| compound | symmetry | case | theory | remark | result | experiment |
|---|---|---|---|---|---|---|
| Ag2Te | Cmcm | - | OFR2 | - | average volume per atom 25.5 Å^3/atom | Ag2Te (P21/c): volume 22.61 Å³/atom (diffraction) |
| AgO$_{6}$OsTa | P312, trigonal | - | DFT-PBEsol | - | average volume per atom 12.4 Å^3/atom | - |
| rock salt InN | - | - | revTPSS | - | electronic DOS in a window of about ±0.2 eV centered on the Fermi energy 0.040 states/eV per atom | - |
| Co$_{3}$Ru$_{3}$TaTi | P$\bar{4}$m2, tetragonal | - | DFT-r2SCAN | - | average volume per atom 12.9 Å^3/atom | - |
| Sb$_{2}$Se$_{3}$ | R$\bar{3}$c, rhombohedral | - | DFT-PBEsol | - | ΔH$_{f}$ -0.17 eV per atom | Sb2Se3 (Pnma): formation enthalpy -128.7 kJ/mol, or -0.2668 eV/atom (298.15 K, weighted average of two determinations, calorimetry) |
| Ba$_{3}$Fe$_{2}$NbS$_{9}$ | P$\bar{3}$m1, trigonal | - | DFT-HSE06 | - | average volume per atom 22.5 Å^3/atom | - |
| O$_{2}$RbSm | R$\bar{3}$m, rhombohedral | -1.5% uniaxial strain along [0001] | DFT-PBEsol | - | strain averaged over the two transverse directions 0.274 % | - |
| AlB2-type B$_{2}$Cr | - | - | MS-PBEl | - | electronic DOS in a window of about ±0.2 eV centered on the Fermi energy 0.405 states/eV per atom; ⟨v$_{F}$⟩ 3.424 10⁵ m/s; electron spin polarization in an energy window around E$_{F}$ 60.98 %; highest spin moment of any atom 2.024 μB | ordered moment 0.5 μB (hexagonal C32 (AlB2-type), single crystal, for Cr, neutron scattering) |
| GaO$_{6}$Y$_{3}$ | Cmc2$_{1}$, orthorhombic | +1.6% uniaxial strain along [100] | DFT-r2SCAN | doubtful | hole eff. mass (directional harmonic avg.) 1.879 m0 | - |
| Sr2RuAlSe6 | Fm-3m | - | HSE12s | - | calculated E$_{gap}$ 0.00 eV | - |
| C14H22CuN4 | P-1 | - | rVV10 | - | highest spin moment of any atom 0.550 μB | - |
| C$_{4}$Sn$_{3}$ | C2/m, monoclinic | - | PET-OMAD-S (machine-learned potential) | - | ΔH$_{f}$ 0.94 eV per atom | - |
| ordered Sn$_{0.5}$Si$_{1.5}$GeC | Cm, monoclinic | - | PET-OMat-S (machine-learned potential) | - | shear modulus (VRH average) 27.21 GPa; E$_{VRH}$ 73.73 GPa; ν$_{VRH}$ 0.355; longitudinal sound speed in the polycrystalline material 5.075 km/s; transverse sound velocity v$_{t}$ of the polycrystalline aggregate 2.408 km/s; elastic Debye temperature θ$_{D}$ 317.1 K | - |
| TiNbSb | P4/nmm | - | DFT-r2SCAN | - | electronic DOS in a window of about ±0.2 eV centered on the Fermi energy 0.508 states/eV per atom | - |
| Au$_{2}$PbS$_{4}$Si | I222, orthorhombic | - | AM05 | doubtful: it includes the strain energy of another functional's geometry | ΔH$_{f}$ -0.32 eV per atom | - |
| Al3Ga4N4P3 | Imm2 | +3% uniaxial strain along [010] | r2SCAN+rVV10 | - | unit-cell parameter a 3.478 Å; cell length b 3.582 Å; length of lattice vector c 33.07 Å; density 4.102 g/cm^3; mean nearest-neighbour distance 2.086 Å; d$_{min}$(P–first shell) 2.280 Å | - |
| AuCNO | R$\bar{3}$, rhombohedral | on the lattice of AgNCO | r2SCAN+D3(BJ) | - | hole eff. mass (directional harmonic avg.) 2.337 m0 | - |
| STe$_{2}$Zn$_{3}$ | P3m1, trigonal | +1% uniaxial strain along [1-100] | HSEsol | - | calculated E$_{gap}$ 1.06 eV | - |
| Ag$_{4}$SbSn | P4mm, tetragonal | - | SevenNet-l3i5 (machine-learned potential) | - | elastic modulus C$_{44}$ 4.16 GPa; ν$_{VRH}$ 0.439 | - |
| C15 ZrMo2 | Fd-3m | - | DFT-PBEsol | - | ν$_{VRH}$ 0.365; longitudinal sound speed in the polycrystalline material 5.671 km/s; transverse sound velocity v$_{t}$ of the polycrystalline aggregate 2.611 km/s; elastic Debye temperature θ$_{D}$ 335.2 K | longitudinal speed of sound 5.733 km/s (polycrystal, 99.3% dense, ultrasonic), transverse speed of sound 2.762 km/s (polycrystal, 99.3% dense, ultrasonic) |
| CaPdAl4 | Cmcm | - | DFT-PBEsol | - | average volume per atom 18.5 Å^3/atom | - |
| O$_{10}$SiSnZr$_{3}$ | R3m, rhombohedral | - | DFT-r2SCAN | - | density 6.190 g/cm^3; mean nearest-neighbour distance 2.067 Å; unit-cell parameter a 3.594 Å; length of lattice vector c 41.76 Å; average nearest-neighbor distance at the 8-coordinate Si site 2.027 Å | - |
| Cl$_{6}$Na$_{3}$Sc | R$\bar{3}$, rhombohedral | - | PET-OMAD-S+D3(BJ) (machine-learned potential) | - | elastic modulus C$_{44}$ 14.54 GPa; ν$_{VRH}$ 0.315; longitudinal sound speed in the polycrystalline material 4.258 km/s; transverse sound velocity v$_{t}$ of the polycrystalline aggregate 2.214 km/s; elastic Debye temperature θ$_{D}$ 257.6 K | - |
| Ge$_{2}$SrTe$_{3}$ | Immm, orthorhombic | - | PET-OMat-S (machine-learned potential) | without LO-TO splitting | highest phonon wavenumber at q = 0 (without LO–TO splitting) 173 1/cm | - |